monoclinic Lu2Ge2O7 (C2/m) by DFT-PBEsol -> volume per atom 13.6 Å³/atom; vs expt.: Lu2Ge2O7 (P41212): volume 12.57 Å³/atom (diffraction)
CaMgLa2 (P4mm) by DFT-r2SCAN -> volume per atom 35.3 Å³/atom
triclinic MgCd3AsSe2I (P1) by PET-OMat-S (machine-learned potential) -> volume per atom 31.6 Å³/atom
tetragonal Mn3Co5Ni2 (P4/mmm) by PET-OMat-S (machine-learned potential) (remark: not the ground state) -> volume per atom 11.1 Å³/atom
monoclinic Hg2Zn8S2Te3Se5 (C2) by DFT-PBEsol -> volume per atom 24.5 Å³/atom
tetragonal CoPt5Cu4 (P4/mmm) by MACE-MPA-0 (machine-learned potential) -> volume per atom 13.8 Å³/atom
orthorhombic Sr3Ga4 (Immm) by MACE-MPA-0 (machine-learned potential) -> volume per atom 29.3 Å³/atom
MgSiPAs (I212121) by DFT-HSE06 -> volume per atom 22.0 Å³/atom
In2Al3Sb5 (I-4m2) by DFT-PBEsol -> volume per atom 31.2 Å³/atom
monoclinic BiSbSTeSe (Cm) by rev-vdW-DF2 -> volume per atom 29.3 Å³/atom
rhombohedral YAgOSe (R-3m) by DFT-r2SCAN -> volume per atom 18.6 Å³/atom
monoclinic C3N2H4I (C2/m) by r2SCAN+D4 -> volume per atom 12.5 Å³/atom